compound; space group; case; theory; remark; result; observed
BiIn; P6₃/mmc; -; LDA; -; bulk modulus B_0 53 GPa; -
SnTe₂; Fd3̄m; (001) in-plane biaxial strain of +3%, no out-of-plane cell relaxation; AM05; doubtful: it includes the strain energy of another functional's geometry; energy relative to the unstrained structure -5.765 meV atom⁻¹; -
TaSiGe₂; P4̄m2; -; revPBE; -; "density of states N(E) averaged over approximately E_F ± 0.2 eV 0.787 states/eV per atom; mean magnitude of the group velocity on the Fermi surface 3.213 10⁵ m/s"; -
ScNi; Pm3̄m; lattice parameters set to NiTi values; PBEsol; -; magnetic moment per atom 0.0 μB/atom; -
CuCrGeO4; P6222; -; PBE+U; -; magnetic moment per atom 0.4 μB/atom; -
klockmannite CuSe; -; +1% biaxial strain parallel to (0001); PBEsol; -; ε_zz (z normal to the (0001) plane) -0.427 %; -
SnTe; Pnma; -; vdW-DF-cx; -; atomic volume 32 Å^3/atom; SnTe (Fm-3m): volume = 31.55 Å³/atom (diffraction)
MgSnO₂; -; 2D slab; revPBE+D3(BJ); doubtful; ionisation energy 3.5 eV; -
AlBP₂; Pmma; -; rev-vdW-DF2; doubtful; density of states N(E) averaged over approximately E_F ± 0.2 eV 0.033 states/eV per atom; -
Ge₂SbGaTe₅; P3m1; +3% biaxial strain parallel to (0001); rev-vdW-DF2; -; ε_zz (z normal to the (0001) plane) -3.811 %; -
CaSb₂TiS₆; R3; -; PBEsol+U; -; atomic volume 23 Å^3/atom; -
Sc2InGa3N6; Pm; -; PET-OMAD-S (machine-learned potential); -; atomic volume 11 Å^3/atom; -
A15 V3Si; Pm-3n; -; LAK; -; atomic volume 13 Å^3/atom; volume = 13.30 Å³/atom (diffraction)
InAgAuPd; R3̄m; -; MACE-MPA-0 (machine-learned potential); -; atomic volume 18 Å^3/atom; -
HfPbSc₂O₆; R3̄; P = 3 GPa; PBE0; -; calculated energy band gap 5.1 eV; -
β-BiI; -; -; revPBE+D3; -; hole conductivity effective mass (directional harmonic mean) 0.656 m0; -
PbCdLa₂; Amm2; -; RPBE; -; E_f -0.4 eV per atom; -
pyrite-type SnO2; Pa-3; at 6 GPa; rigid-ion Morse (force field); -; atomic volume 11 Å^3/atom; SnO2 (P42/mnm) at ambient pressure: volume = 11.97 Å³/atom (diffraction)
rock-salt TaC; Fm-3m; +2.25% biaxial strain in the (110) plane, other dimensions held; PET-OMat-S (machine-learned potential); -; "energy relative to the unstrained structure 24.30 meV atom⁻¹; half-trace of the in-plane stress tensor (compression negative) 14.74 GPa"; -
ZnSiN₂; R3m; uniaxial strain ε = -2.25% along [112̄0]; PBEsol; -; "energy relative to the unstrained structure 4.534 meV atom⁻¹; axial stress under uniaxial loading (tensile positive) -6.151 GPa"; -
GeGa4Te7; P-3m1; -2% uniaxial strain along [1-100]; rev-vdW-DF2; -; "cell parameter a 4.059 angstrom; unit-cell edge length c 22.31 angstrom; ρ_calc 6.436 g/cm^3; ⟨d_NN⟩ 2.793 angstrom; d_min(Ga–first shell) 2.727 angstrom; longest center-to-vertex distance in the Ga coordination polyhedron 3.142 angstrom"; -
TiSSe; -; sheet, +2.4% uniaxial strain in its plane, at right angles to a shortest lattice vector; r2SCAN; -; in-plane lateral strain -0.450 %; -
CuPt; P4/mmm; -; PBE; -; frequency of the lowest Γ-point optical mode (negative values denote imaginary frequencies) 138.2 cm⁻¹; -
CdZnSSe; R3m; -; PBE; -; atomic volume 25 Å^3/atom; -